Computed values

Ba4In2Ti2O11 (space group #38) was studied in HSE06 hybrid DFT, where its calculated bandgap energy equals 3.40 eV.

vacancy-ordered double perovskite Rb2PdCl6 was studied in HSEsol, where its net magnetic moment μ equals 0.00 Bohr magnetons per atom.

EuZnAsF (space group #129) was studied in r2SCAN meta-GGA, where its net magnetic moment μ equals 0.00 Bohr magnetons per atom.

Within r2SCAN+U, MnPd2O6 (space group P2/m) (remark: the magnetic order is undecided) is found to have a net magnetic moment μ of 0.33 Bohr magnetons per atom.

Within HSEsol, chalcopyrite AgInSe2 (space group #122) is found to have a volume per atom of 27.2 Å3/atom. In the lab, it shows a volume of 27.27 Å³/atom (diffraction).

Within r2SCAN meta-GGA, La2AuTl (space group #51) is found to have a volume per atom of 29.0 Å3/atom.

Cs2RhAsH6 (space group #164) was studied in r2SCAN meta-GGA, where its q_Bader(H) equals -0.31 e.

Na2CuCoF6 (space group P-1) was studied in r2SCAN meta-GGA, where its net magnetic moment μ equals 0.00 Bohr magnetons per atom.

K2CoCl2F4 (space group #12) was studied in r2SCAN+U (remark: the magnetic order is undecided), where its maximum on-site magnetic moment equals 1.05 μB, its saturation magnetisation μ_0M_s equals 0.00 T and its FM stabilisation energy against the most favourable competing order equals 0.0 meV per magnetic atom.

RbNa(NO3)2 (space group #8) was studied in HSE06 hybrid DFT, where its calculated minimum direct energy gap equals 4.97 eV.

Within r2SCAN+rVV10, ThGeOTe2 (space group R-3m) is found to have a volume per atom of 26.5 Å3/atom.

Cs2AuI7 (space group #139) was studied in r2SCAN+rVV10, where its calculated minimum direct energy gap equals 0.87 eV.